compound; symmetry; system; functional; remark; result; measured
orthorhombic Y2Cu2Ga; Cmmm; (110) slab, film thickness 11.6 Å; optB88-vdW; -; electronic density of states near the Fermi level (within about 0.2 eV) 0.694 states/eV per atom; -
Sr4In2Ga; R-3m; (10-11) surface, 4.8 Å film; HSE; -; workfunction 2.4 eV; -
M'-gadolinium orthotantalate; -; Ta-site Ti, 25% Ti doping; GGA-PBEsol; -; "lattice parameter a 5.116 Å; unit-cell parameter b 5.442 Å; unit-cell edge length c 5.335 Å; average bond length at the dopant site (6 nearest neighbors) 2.012 Å; volumetric strain based on volume per atom -1.145 %"; -
CrIr5; Cmmm; (010) surface, 5.7 Å film; PBEsol+DMFT; -; "max. long-lived d moment (PM state) 0.677 μ_B; max. d-shell μ_inst 2.099 μ_B; quasiparticle mass renormalization 1.203"; -
ScRhCoIn; F-43m; -; r²SCAN; -; cell volume per atom 16 Å³ per atom; -
Al2AsSb; Amm2; -; GGA-PBEsol; without LO-TO splitting; highest Γ-point phonon frequency 306 1/cm; -
Sr2NiZn3Ga4; C222; Pb substituting for Ga (site 1 of 3), 1 in 12; GGA-PBEsol; -; substitution energy 0.5 eV; -
CaPdSi; P21/c; -; HSE03; -; electronic density of states near the Fermi level (within about 0.4 eV) 0.323 states/eV per atom; -
trigonal InSb5Te9; P3m1; neutral missing Te atom (site 5 of 9), 45-atom simulation cell, with respect to the elemental phases; SevenNet-l3i5 (machine-learned potential); doubtful: it includes the strain energy of another functional's geometry; E_f 0.9 eV; -
trigonal CoS2O6F2 (cobalt(II) fluorosulfate); P-3; neutral missing F atom, cell size N_atoms = 33; CAM-B3LYP; doubtful; theoretical largest gap near E_F 5.856 eV; -
orthorhombic Hg2ZnS3; Cmc21; (100) slab, film thickness 18.1 Å; r²SCAN+D3(BJ); -; electron affinity 4.8 eV; -
cubic HfCrFeAl; F-43m; -; MACE-MPA-0 (machine-learned potential); without LO-TO splitting; highest Γ-point phonon frequency 280 1/cm; -
wurtzite indium(III) arsenide; P63mc; -; HSE12; -; "theoretical largest gap near E_F 0.682 eV; theoretical energy gap between occupied and unoccupied states 0.682 eV"; InAs (wurtzite, P63mc): band gap 0.44 eV (nanostructure, 300 K, polarized photocurrent spectroscopy)
tetragonal PdCuAl2; P4/mmm; neutral missing Al atom, cell size N_atoms = 32; r²SCAN; -; "mean outward displacement of first-shell atoms from the defect site -0.013 Å; maximum host-atom displacement 0.046 Å"; -
orthorhombic RbAu2PSe4; I222; (010) slab, film thickness 12.0 Å; r²SCAN+D3(BJ)-ATM; -; ionisation energy 5.3 eV; -
perovskite potassium vanadium trifluoride; Pm-3m; neutral missing vanadium atom, cell size N_atoms = 40; r²SCAN+rVV10; not the ground state; theoretical largest gap near E_F 1.817 eV; -
triclinic W2CrTeO12; P1; neutral missing W atom (5-fold site), cell size N_atoms = 32; r²SCAN; -; "theoretical largest gap near E_F 1.181 eV; theoretical energy gap between occupied and unoccupied states 1.181 eV"; -
tetragonal Y2PtGa8; P4/mmm; neutral missing Ga atom (site 3 of 3), cell size N_atoms = 33; r²SCAN; -; "mean outward displacement of first-shell atoms from the defect site -0.055 Å; maximum host-atom displacement 0.285 Å"; -
tetragonal BaAg2Sb2; P4/nmm; -; r²SCAN+SOC; -; electronic density of states near the Fermi level (within about 0.2 eV) 0.328 states/eV per atom; -
Zn3Mo2O9; P21/m; Cd substituting for Mo (site 2 of 2), 1 in 4; r²SCAN; -; "lattice parameter a 7.774 Å; unit-cell parameter b 7.125 Å; unit-cell edge length c 8.396 Å; average bond length at the dopant site (4 nearest neighbors) 2.157 Å; volumetric strain based on volume per atom 1.004 %"; -
alpha-CsReO4; I41/amd; (001) surface, 14.7 Å film; r²SCAN; -; electron affinity 3.2 eV; -
Fr2LaAgBr6; Fm-3m; neutral La interstitial, 40-atom cell; GGA-PBEsol; doubtful: the moment doesn't fit the electron count, so bands are partly filled on this k-mesh; "total magnetization of the cell 2 μ_B; largest atomic spin magnetic moment 0.544 μ_B"; -
hexagonal CaLaPt4In2; P-6m2; (11-20) slab, film thickness 6.9 Å; r²SCAN; doubtful; electronic density of states near the Fermi level (within about 0.2 eV) 0.326 states/eV per atom; -
tetragonal MgY2Te4; I41/amd; Mg-site Ag, 1 out of 4; MACE-MPA-0 (machine-learned potential); -; substitution energy 1.4 eV; -
CoPt; -; (10-10) film, approx. thickness 9 Å, Al instead of the outermost Pt; GGA-PBEsol; -; magnetization M 0.9 μ_B/atom; -
trigonal Sc3MnAl3Si2; P31m; Si-site Ge, 1 out of 6; LDA; not the ground state; "electronic density of states near the Fermi level (within about 0.4 eV) 0.543 states/eV per atom; spin polarization near the Fermi level -43.39 %; total magnetization of the cell 4.639 μ_B; largest atomic spin magnetic moment 2.131 μ_B"; -
W2ReS4Se2; Cm; sheet, 2 layers; r²SCAN+D3(BJ); -; electronic density of states near the Fermi level (within about 0.2 eV) 0.485 states/eV per atom; -
Fe2Pd3Ni; C2/m; (100) surface, 7.9 Å film; GGA-PBEsol; -; "mean distance to the closest neighbouring atom 2.496 Å; vertical distance between the film's topmost and bottommost nuclei 6.484 Å; shortest interatomic distance d_min 2.457 Å"; -
orthorhombic MgCdZnTe3; Imm2; (010) slab, film thickness 11.2 Å; HISS; doubtful: it includes the strain energy of another functional's geometry; surface energy σ 0.3 J/m²; -
tetragonal Sr4PbSe5; I4/m; (100) slab, film thickness 19.6 Å; GGA-PBEsol; -; theoretical E_gap 1.9 eV; -
rhombohedral AgSn2Sb; R-3m; (11-20) slab, film thickness 6.3 Å; PET-OMat-S (machine-learned potential); doubtful: the cell's symmetry or starting geometry may have kept it from a lower structure; surface energy σ 0.4 J/m²; -
tetragonal Mn2Fe5Al; I4/mmm; (100) slab, film thickness 9.7 Å; HSE; doubtful: the run may have ended in a false, metastable or unconverged electronic or spin state; "electronic density of states near the Fermi level (within about 0.2 eV) 0.356 states/eV per atom; spin polarization near the Fermi level -23.15 %"; -